Computed values

BiInSeTe2, two-dimensional structure / LDA / valence band maximum below the vacuum level 5.42 eV
β-Si3N4 [P63/m], -0.8% uniaxial strain along [0001] / SevenNet-l3i5 (machine-learned potential) / volume 10.6 Å³/atom; vs lab value: unstrained Si3N4 (P63/m): volume = 10.39 Å³/atom (200 K, diffraction)